Calculations on 2H-tungsten(IV) selenide with PET-OMAD-S+D3(BJ) (machine-learned potential) yield a V/N of 19 A^3/atom. In the lab, it shows a volume of 20.15 Å³/atom (diffraction).
Calculations on PbSnO3 (C2/m) with rVV10 yield a V/N of 16 A^3/atom. Experimentally, PbSnO3 (Fd-3m) has a volume of 15.39 Å³/atom (diffraction).
With GGA-PBEsol, we obtain for Cu2HgBrCl2I (P1) a V/N of 26 A^3/atom.
Calculations on Hf3TaO (Pm-3m) (+4.5% uniaxial strain along [110]) with r²SCAN yield a V/N of 18 A^3/atom.
With PET-OMAD-S (machine-learned potential), we obtain for CrB-type YGe a V/N of 22 A^3/atom.
Calculations on RbVN2 (I-42d) with SevenNet-0 (machine-learned potential) (remark: doubtful) yield a V/N of 18 A^3/atom.
Calculations on Cd3Zn3S5Se (P3m1) with GGA-PBEsol yield a V/N of 22 A^3/atom.
With LDA, we obtain for Zn4S2SeTe (Pm) a V/N of 21 A^3/atom.
Calculations on ZrTiSb2 (R-3m) with GGA-PBEsol yield a V/N of 23 A^3/atom.
Calculations on molybdenum diarsenide (C2/m) (pressurized to 20 GPa) with PET-OMAD-S (machine-learned potential) yield a V/N of 15 A^3/atom. When MoAs2 (C2) at ambient pressure is measured, the volume is 16.77 Å³/atom (diffraction).
With rigid-ion Morse (force field), we obtain for Li2O (P42/mnm) (+3% biaxial strain in the (001) plane) a V/N of 10 A^3/atom. As measured, unstrained Li2O (Fm-3m) has a volume of 8.26 Å³/atom (diffraction).
Calculations on Cd2SO (P-4m2) with PET-OMat-S (machine-learned potential) yield a V/N of 21 A^3/atom.